Ta at the Zr position (site 2 of 2) in ordered Hf0.5Zr0.5H2 (Imma) (1-in-4 replacement) was studied in r²SCAN+rVV10, where its ΔE_sub equals 1.82 eV. LaLuZr2O7 (Imma) was studied in GGA-PBE (remark: doubtful: it includes the strain energy of another functional's geometry), where its mixing energy relative to La2Zr2O7 and Lu2Zr2O7 in the Fd-3m structure equals 8.081 meV/atom. Within GGA-PBE, a TiNbMo2(010) slab (Imm2) (8.8 Å thick film) is found to have a N(E) within ~0.2 eV of EF of 1.092 states/eV per atom. Within rev-vdW-DF2, Ag substituting for Ge in GeSb2Te4 (R3m) (1 in 4) is found to have a ΔE_sub of 0.34 eV. a LaSi2TaO8(100) slab (I-4m2) (3.5 Å thick film) was studied in GGA-PBE, where its calculated minimum direct band gap equals 1.717 eV. Within r²SCAN+D3(BJ), 1T-SnSSe (remark: doubtful) is found to have a directionally averaged hole effective mass (harmonic mean) of 0.695 mₑ. a WMoN(100) slab (I-4m2) (4.2 Å thick film) was studied in GGA-PBEsol, where its work function φ equals 4.16 eV. Within rigid-ion Morse (force field), SnGeO4 (P21/c) is found to have a volume per atom of 10.6 A^3/atom. Within optB86b-vdW, Cl at the S position (site 3 of 3) in TaWS3Te (P3m1) (dopant: Cl, 8.33%) is found to have a N(E) within ~0.4 eV of EF of 0.310 states/eV per atom. Within PET-OMAD-S+D3(BJ) (machine-learned potential), neutral Li in an interstitial position in ordered WS0.5Se1.5 (P3m1) (24-atom supercell, referenced to the pure elements) is found to have an E_form of -1.00 eV. Within GGA-PBEsol, ordered Hf0.25Ti0.75O2 (C2/m) is found to have a ΔHf of -3.24 eV per atom. Within optB86b-vdW, a neutral O vacancy (site 4 of 4) in CdSn5O6 (Pmm2) (24-atom cell, from the pure elements) (remark: doubtful: it includes the strain energy of another functional's geometry) is found to have an E_form of 3.30 eV. A neutral vacancy on the W sublattice in a sheet of WS2 (36-site supercell) was studied in DFT-LDA, where its vertical distance between the top and bottom atoms equals 3.116 Å, its mean radial shift ⟨Δr⟩ of the defect's first neighbours (negative if inward) equals 0.022 Å and its maximum host-atom displacement equals 0.050 Å. A sheet of NiSe (P4/nmm) (4 layers) was studied in DFT-LDA, where its N(E) within ~0.2 eV of EF equals 1.193 states/eV per atom. Within GGA-PBEsol, a neutral vacancy on the S sublattice in LiSbS2 (C2/c) (32-site supercell) is found to have a mean radial shift ⟨Δr⟩ of the defect's first neighbours (negative if inward) of 0.029 Å and a maximum host-atom displacement of 0.419 Å. Se substituting for As (site 8 of 8) in Sc3B5As8 (Pm) (1 in 16) was studied in PBE+rVV10L, where its N(E) within ~0.4 eV of EF equals 0.285 states/eV per atom. In the lab, SiO2 (amorphous) shows an ionisation energy of 9.4 eV. Within HSE06@PBE, the (010) surface of SiO2 (Cc) (4.4 Å film) is found to have an ionization energy of 9.65 eV. GeSi2O6 (C2) was studied in HSE, where its calculated energy gap equals 6.70 eV. CsKH6SnO6 (R3) was studied in MACE-MPA-0 (machine-learned potential), where its Hill shear modulus equals 6.86 GPa, its isotropic Young's modulus in the Voigt–Reuss–Hill (VRH) scheme equals 18.85 GPa, its highest zone-center phonon frequency of the computed cell equals 3458 cm^-1, its Poisson's ratio (Hill) equals 0.373, its longitudinal sound speed in the polycrystalline material equals 3.132 km s⁻¹ and its speed of sound (shear waves, polycrystal) equals 1.408 km s⁻¹. Within GGA-PBEsol, CoNiSi4 (P4/nmm) is found to have a calculated energy gap of 0.00 eV. Within HSE, the (001) surface of rock-salt ScN (Fm-3m) (9.0 Å film) is found to have an electron affinity χ of 3.00 eV. a CdZn2SSe2(010) slab (Cm) (6.1 Å thick film) was studied in GGA-PBE, where its ionization energy equals 5.76 eV. Within revPBE, B at the Si position (3-fold site) in Si2CGe (R3m) (1-in-14 replacement) (remark: doubtful: it includes the strain energy of another functional's geometry) is found to have a ΔE_sub of 0.99 eV. Experimentally, NbSi2 (P6222) has a work function of 4.19 eV (298 K). a hexagonal NbSi2(0001) slab (10.9 Å thick film) was studied in GGA-PBEsol, where its work function φ equals 4.13 eV. a TaNbAsP(010) slab (Imm2) (10.2 Å thick film) was studied in GGA-PBEsol, where its N(E) within ~0.2 eV of EF equals 0.561 states/eV per atom. Within DFT-LDA, SrN2 (I4/mmm) is found to have a N(E) within ~0.2 eV of EF of 0.485 states/eV per atom and a mean Fermi velocity ⟨vF⟩ of 5.389 10⁵ m/s. ordered Al0.5Ga0.5P (Cm) was studied in GGA-PBEsol, where its ΔHf equals -0.49 eV per atom. a L10-ordered MnGa(110) slab (3.8 Å thick film) was studied in CHGNet 0.3.0 (machine-learned potential), where its surface energy σ equals 0.80 J/m2. Sb at the Cd position in wurtzite CdS (dopant: Sb, 5.56%) was studied in GGA-PBEsol (remark: doubtful: the moment doesn't fit the electron count, so bands are partly filled on this k-mesh), where its total magnetization of the cell equals 0.747 μ_B and its maximum spin magnetic moment on a single atom equals 0.202 μ_B. An isolated sheet of GaS (R-3m) (2 layers thick) was studied in PBEsol+D3, where its electron affinity χ equals 3.80 eV. In the lab, Na2ZnSe2 (Ibam) shows a band gap of 2.9 eV (powder, diffuse reflectance). Within HSE06@PBE, Na2ZnSe2 (Ibam) is found to have a calculated largest energy gap near the Fermi level of 2.679 eV and a calculated gap between the highest occupied and lowest unoccupied levels of 2.679 eV. Within GGA-PBEsol, CuAl3 (P-3m1) is found to have a N(E) within ~0.4 eV of EF of 0.317 states/eV per atom.